Calculated properties

crystal; space group; system; method; remark; computed band gap [eV]; measured
M'-O4TaY; -; -; r2SCAN; -; 4.5; optical gap = 5.1 eV (at an unstated temperature, from absorption and luminescence, on a powder)
O5WZr; No. 107; -; PBEsol; -; 1.3; -
ordered Hf0.75Ti0.25S2; -; nanosheet; HSE06+D3(BJ); -; 1.4; -
TaW2; No. 69; uniaxial strain ε = -1.2% along [001]; PBE; -; 0.0; -
CdMgTe2; P3m1; +1.6% biaxial strain in the (0001) plane, other dimensions held; HSE06@PBE; -; 2.0; -
GeMo2SnTe6; R3; -1% biaxial strain in the (0001) plane; rev-vdW-DF2; -; 0.0; -
ordered K0.5Na0.5I; No. 166; under biaxial strain of +3% in the (0001) plane; GW (G0W0 from PBE); -; 5.7; -
C3Ge2; No. 160; in the Si2C3 lattice; r²SCAN+rVV10; -; 0.0; -
HfNbCr2Mo4; P4/mmm; +1% uniaxial strain along [001]; PBEsol; -; 0.0; -
Ge3SiO8; P2; +4.5% uniaxial strain along [100], other dimensions held; HSE06@PBE; -; 3.4; -
zinc-blende AlP; F-43m; on the lattice of GaP; LDA; -; 1.4; unstrained AlP (F-43m): band gap = 2.45 eV (300 K)
SnPbSeTe; R3m; -1.2% uniaxial strain along [0001]; HSE06; -; 0.5; -
MgSiO3; Ibam; -; HSE06@PBE; -; 6.0; MgSiO3 (enstatite, Pbca): band gap = 8.8 eV (300 K, normal-incidence specular reflectance)
GeSi3Ta2W2; No. 25; -; vdW-DF; doubtful: it relaxed to a cell whose proportions differ from the given one's by over 8%; 0.0; -
SnSiO4; P21/c; at 8 GPa; PBEsol; -; 2.4; -
tetragonal HfO2; -; -; AM05; -; 4.7; HfO2 (phase not stated): band gap = 5.8 eV (approximate value)
CdGe2O7Sn; No. 5; uniaxial strain ε = -1% along [100]; HSE06@PBE; -; 3.6; -
CrFeZn2; No. 123; -; r2SCAN; not the ground state; 0.0; -
CdNiO2; No. 156; -; PBEsol; -; 0.0; -
TiCoSi4; Amm2; -; r2SCAN; -; 0.0; -
SeTeZr; -; nanosheet; optB88-vdW; -; 0.0; -
CoRuSn4; No. 123; -; PBEsol; -; 0.0; -
ordered In0.6Al0.4N; No. 160; -; HSE03; -; 1.2; In0.6Al0.4N (alloy, P63mc): optical gap = 2.3 eV (film, 298 K, apparent gap, high residual carrier concentration, optical transmittance)
SrPt3O6; Cmmm; -; LAK; doubtful: the gap is so narrow that the bands may be crossed or inverted; 0.1; -